Calculated properties

We ran RPBE on KScHf2O6 (Amm2) and found that its ΔE_f is -3.03 eV/atom. When indium fluoride (Pm3̄m, cubic) is calculated with BLYP, the Poisson's ratio (Voigt–Reuss–Hill average) is 0.330. When a free-standing 2D crystal of tantalum diselenide (uniaxial strain of +1.5% parallel to the shortest primitive vector) is calculated with PET-MAD-S 1.6 (machine-learned potential), the strain energy per atom is 1.460 meV atom⁻¹ and the in-plane uniaxial stress (+ tensile, − compressive) is 0.944 N/m. We ran GGA-PBE on K3AgCr2O8 (P-3m1) (on the lattice of K3NaCr2O8) (remark: without LO-TO splitting) and found that its maximum zone-center phonon frequency (no LO-TO splitting) is 957 1/cm. We ran PET-OMAD-S (machine-learned potential) on a free-standing 2D crystal of zirconium ditelluride (+6% in-plane biaxial strain) and found that its strain energy per atom is 40.01 meV atom⁻¹ and its mean normal membrane stress (tension positive) is 2.227 N/m. We ran GGA-PBEsol on ordered GaP₀.₅As₀.₅ (Pmn2₁, orthorhombic) and found that its wavenumber of the lowest-lying optical phonon at the Brillouin zone centre (negative if imaginary) is 71.46 1/cm. When TiCoAgAl (P4mm, tetragonal) (under biaxial strain of -2.4% in the (001) plane) is calculated with GGA-PBEsol, the electronic DOS in a window of about ±0.2 eV centered on the Fermi energy is 0.865 states/eV per atom, the strain energy per atom is 6.324 meV atom⁻¹ and the mean in-plane stress σ_∥ (positive = tensile) is -3.217 GPa. When BaSrIrO₄ (I4mm, tetragonal) (+3% shear deformation between [100] and [001]) is calculated with GGA-PBEsol, the electronic DOS in a window of about ±0.2 eV centered on the Fermi energy is 0.530 states/eV per atom, the strain energy per atom is 2.095 meV atom⁻¹ and the shear stress σ_s is 1.556 GPa. When InGaAlAs₃ (Cm, monoclinic) is calculated with SevenNet-l3i5 (machine-learned potential), the atomic volume is 25.6 Å³ per atom. When ordered ZnS₀.₅Se₀.₅ (R3m, rhombohedral) (pressurized to 3 GPa) is calculated with HSE, the calculated smallest valence-to-conduction band gap at the same k-point is 2.643 eV. We ran GGA-PBEsol on a free-standing 2D crystal of Sb₂SeTe₂ (uniaxial strain of +1.5% parallel to the shortest primitive vector, no Poisson relaxation) (remark: doubtful) and found that its CBM depth below vacuum is 4.27 eV. When ordered Si₀.₅Ge₀.₅ (C2/m, monoclinic) (under biaxial strain of -0.75% in the (100) plane) is calculated with PET-OMat-S (machine-learned potential), the atomic volume is 21.7 Å³ per atom. We ran GGA-PBEsol on clinoenstatite (magnesium metasilicate) and found that its unit cell dimension a is 9.396 Å, its unit-cell parameter b is 8.830 Å, its c-axis lattice parameter is 5.177 Å, its ρ_calc is 3.192 g cm⁻³, its average nearest-neighbor distance is 1.699 Å and its cell angle beta (conventional cell) is 103.4 °. When it is measured, a = 9.607, b = 8.815, c = 5.169 Å (299 K, X-ray powder diffraction, on the paper's own axes) and the density is 3.21 g/cm³ (clinoenstatite). We ran WC on SrVAs₂ (P2₁/c, monoclinic) (remark: doubtful: it includes the strain energy of another functional's geometry) and found that its ΔE_f is -0.57 eV/atom. We ran HSE on HfMoO₅ (C2/m, monoclinic) (ordered, space group Cm, 86% unlike pairs) (remark: doubtful: it includes the strain energy of another functional's geometry) and found that its relative energy E_rel (reference: Pm ordering) is -85.87 meV atom⁻¹. When orthorhombic chromium monoboride (-1% [010] uniaxial strain) is calculated with r2SCAN+rVV10, the calculated band gap is 0.00 eV. Experiment gives unstrained CrB (orthorhombic, Bf type, Cmcm) a band gap of 0 eV (metallic, no gap).